Calculated properties

At the DFT (r2SCAN) level, a (100)-oriented TaMo surface (space group P4/nmm) (6.4-Å-thick slab) shows a work function Φ of 3.92 eV.
According to DFT (r2SCAN), a (100)-oriented Sr$_2$CuO$_2$ClBr surface (space group I4mm) (5.9-Å-thick slab) has an avg. NN distance r$_{NN}$ of 2.449 Å, a film thickness (nucleus to nucleus) of 4.139 Å and a shortest interatomic distance d$_{min}$ of 1.874 Å.
According to hybrid DFT (HSE06), a neutral Ti vacancy (site 1 of 3) in Ti3GeO8 (space group P2) (24-atom cell, from the pure elements) has a formation energy E$_f$ of 16.49 eV.
According to HISS, Se substituting for O (next to 1 Ti) in Ruddlesden-Popper Sr2TiO4 (space group I4/mmm) (12.5% Se) has a theoretical largest energy gap near the Fermi level of 3.784 eV and a theoretical E$_{LUMO}$ − E$_{HOMO}$ of 3.784 eV. Measurements on undoped Sr2TiO4 (I4/mmm) find a band gap of 3.25 eV (powder, photoelectrochemical photocurrent spectrum).
According to hybrid DFT (HSE06), a 2D form of Ca$_2$MnI$_6$ (space group R$\bar{3}$) (2-layer) has a maximum spin magnetic moment on a single atom of 4.553 Bohr magnetons.
At the DFT (PBEsol) level, a (100)-oriented Ba$_2$AuSe surface (space group Cmcm) (11.3-Å-thick slab) (remark: doubtful) shows a N(E) within ~0.2 eV of E$_F$ of 0.617 states/eV per atom.
According to DFT (r2SCAN), the neutral oxygen vacancy (VO) (next to 2 Al) in Ca$_2$AlO$_4$ (space group I4/mmm) (35-atom host supercell, chemical potentials taken from the elemental phases) has a formation energy E$_f$ of -0.50 eV.
At the DFT (r2SCAN) level, ordered Sr$_{0.25}$Ca$_{0.75}$PdAg (space group Pmm2) shows a bulk modulus of 79 GPa.